Simulation summary

Mo (Im-3m, #229) by PBEsol+SOC => elastic stiffness coefficient c44 110.1 GPa; vs lab value: C44 = 106.8 GPa (bcc, single crystal, 298 K, adiabatic)
InBP2 (P-4m2) by GGA-PBEsol => elastic stiffness coefficient c44 69.91 GPa, ν_VRH 0.267, empirical-model Hv 8.408 GPa, isotropic aggregate VP 6.276 km/s, polycrystalline shear wave velocity 3.540 km/s, elastic Debye temperature θD 451.4 K
trigonal Te by DFT-LDA => elastic stiffness coefficient c44 48.35 GPa, ν_VRH 0.242, isotropic aggregate VP 3.311 km/s, polycrystalline shear wave velocity 1.931 km/s, elastic Debye temperature θD 200.5 K; vs lab value: C44 = 30.94 GPa (single crystal), Poisson's ratio = 0.33 (hexagonal), longitudinal speed of sound = 2610 m/s (hexagonal, 293 K), transverse speed of sound = 1.41 km/s (polycrystal, 98% dense, ultrasonic pulse-echo), Debye temperature = 153 K (low-temperature value)
La2CoAlO6 (P4/mmm, #123) by CHGNet 0.3.0 (machine-learned potential) => elastic stiffness coefficient c44 81.64 GPa, ν_VRH 0.291, isotropic aggregate VP 5.926 km/s, polycrystalline shear wave velocity 3.219 km/s, elastic Debye temperature θD 476.6 K
In6N5P (P3m1, #156) by PET-MAD-S 1.6 (machine-learned potential) => elastic stiffness coefficient c44 38.83 GPa, ν_VRH 0.336, empirical-model Hv 6.661 GPa, isotropic aggregate VP 5.261 km/s, polycrystalline shear wave velocity 2.616 km/s, elastic Debye temperature θD 340.2 K
HgZnS2 (P3m1) by SevenNet-0 (machine-learned potential) => elastic stiffness coefficient c44 14.86 GPa
W2TaN3 (P-6m2, #187) by SevenNet-l3i5 (machine-learned potential) => elastic stiffness coefficient c44 114.7 GPa, ν_VRH 0.351, isotropic aggregate VP 5.736 km/s, polycrystalline shear wave velocity 2.744 km/s, elastic Debye temperature θD 421.3 K
WN (P6_3/mmc, #194) by PET-OMat-S (machine-learned potential) => elastic stiffness coefficient c44 205.7 GPa